{"compound": "Ga3Sb2As", "space_group": "P3m1", "method": "r2SCAN meta-GGA", "density of states within about 0.2 eV of the Fermi level [states/eV per atom]": 0.016}
{"compound": "Zn3PbSn2P6", "space_group": "P-4m2", "system": "-3.6% biaxial strain in the (100) plane", "method": "HSE03", "computed band gap [eV]": 0.2}
{"compound": "TlBiTe2", "space_group": "I4/mcm", "method": "DFT (PBEsol)", "formation energy [eV per atom]": -0.1}
{"compound": "Sn2Co3O8", "space_group": "P2_1/c", "method": "PBE+U", "lattice constant a [Å]": 6.222, "lattice constant b [Å]": 5.590, "lattice constant c [Å]": 9.365, "β of the conventional cell [°]": 93.20}
{"compound": "FeSc3C4", "space_group": "Immm", "method": "PET-OMat-S (machine-learned potential)", "volume [Å³ per atom]": 11, "experimental value": "volume 11.16 Å³/atom (293 K, diffraction)"}
{"compound": "Ti3Hf2N5", "space_group": "C2/m", "method": "r2SCAN meta-GGA", "volume [Å³ per atom]": 10}
{"compound": "SnGe3Se2Te2", "space_group": "Pm", "method": "DFT (PBEsol)", "remark": "doubtful: it includes the strain energy of another functional's geometry", "formation energy [eV per atom]": -0.2}
{"compound": "W5S6Se4", "space_group": "Cm", "system": "-0.8% equibiaxial strain in (001)", "method": "GFN1-xTB (tight binding)", "volume [Å³ per atom]": 17}
{"compound": "SnTiBa2O6", "space_group": "Amm2", "system": "lattice fixed to that of Pb2TiSnO6", "method": "DFT (PBE)", "remark": "without LO-TO splitting", "highest zone-center phonon [cm⁻¹]": 727}
{"compound": "zinc-blende carborundum", "system": "+3% equibiaxial strain in (001)", "method": "GW (G0W0@PBE)", "computed band gap [eV]": 1.6, "experimental value": "unstrained SiC (β (cubic, 3C), F-43m): band gap 2.3 eV"}
{"compound": "BiTe3", "space_group": "R3m", "method": "PBE+D4", "formation energy [eV per atom]": 0.0}
{"compound": "Lu2CH2", "space_group": "I-4m2", "system": "lattice fixed to that of Y2CH2", "method": "r2SCAN meta-GGA", "computed smallest direct gap [eV]": 1.728}
{"compound": "W2S3Te", "space_group": "Pmc21", "system": "-3.6% uniaxial strain along [100]", "method": "PBE+D3(BJ)", "lattice constant a [Å]": 3.122, "lattice constant b [Å]": 5.601, "lattice constant c [Å]": 12.88, "density [g/cm³]": 8.725, "mean distance to the nearest neighbour [Å]": 2.448, "shortest distance from S to its first shell of neighbours [Å]": 2.391}
{"compound": "Bi2Ag3Cs3", "space_group": "P-6m2", "method": "DFT-LDA", "volume [Å³ per atom]": 35}
{"compound": "Sn2GeSiO8", "space_group": "I-4", "system": "-0.75% biaxial strain in the (100) plane", "method": "DFT (PBEsol)", "volume [Å³ per atom]": 10}
{"compound": "Zn3Mg2O5", "space_group": "Cm", "method": "DFT (PBE)", "formation energy [eV per atom]": -1.9}